1. bismuth iron oxide (P4mm), +3% biaxial strain in the (001) plane, other dimensions held: rev-vdW-DF2 magnetization M 0.00 Bohr magnetons per atom [measured: BiFeO3 (perovskite): saturation moment per atom = 0.01 μB (in a saturating field, 5 K, weak ferromagnetism of canted antiferromagnet, epitaxial film, SQUID magnetometry)]
2. SnGe2O6 (C222): r2SCAN lattice parameter along the a axis 5.481 Å, b 9.826 Å, c 6.135 Å, mass per unit volume 3.619 g cm⁻³, mean nearest-neighbour distance 1.753 Å
3. cubic Mn3Ga (Fm-3m), +3% uniaxial strain along [110]: PBEsol volume 11.7 Å^3/atom
4. Ta3V3B8 (Cm), -1.2% biaxial strain in the (001) plane: MACE-MPA-0 (machine-learned potential) volume 9.4 Å^3/atom
5. yttrium monoaluminate (R32): r2SCAN bulk modulus 188 GPa [measured: YAlO3 (Pnma): bulk modulus = 204 GPa (room-temperature measured value quoted from Poirier)]
6. Nb3MoRu5Co3 (Pmm2), +2% uniaxial strain along [001]: MACE-MPA-0 (machine-learned potential) volume 14.4 Å^3/atom
7. CuCrOS (Pm): PBE max. atomic spin moment ms 3.001 Bohr magnetons
8. copper(II) sulphide (P42/mmc), +3% biaxial strain in the (001) plane, other dimensions held: PBEsol mean nearest-neighbour distance 2.304 Å, shortest S nearest-neighbour distance 2.304 Å, distance from sulfur to the furthest atom in its first coordination sphere 2.304 Å
9. Ba3ZnP2S (P4/mmm), at 1 GPa: PET-MAD-S 1.6 (machine-learned potential) softest optical mode frequency at q = 0 (negative if unstable) 35.67 cm⁻¹
10. Mo2SeS3, sheet, -2.4% uniaxial strain along a shortest lattice vector: HSE06@PBE theoretical VBM–CBM gap 2.30 eV
11. GaAlN2 (P3m1), +1.5% biaxial strain in the (11-20) plane, other dimensions held: PBE softest optical mode frequency at q = 0 (negative if unstable) 182.0 cm⁻¹, average electronic part of the relative permittivity 5.279, polarization-averaged long-wavelength refractive index 2.298 [measured: Al0.5Ga0.5N (alloy, P63mc): electronic permittivity = 4.4 (film, in the basal plane, infrared ellipsometry)]
12. CoPtAgAl (P4mm): PBE Drude ħω_p (ab-plane component) 4.782 eV, unscreened plasma frequency along c 4.543 eV, product of resistivity and electron mean free path, averaged over directions 10.23 10⁻¹⁶ Ω m², bulk resistivity × MFP, basal plane 8.803 10⁻¹⁶ Ω m², c-axis resistivity scaling figure of merit (ρ0λ) 15.13 10⁻¹⁶ Ω m², Poisson's ratio (Hill) 0.389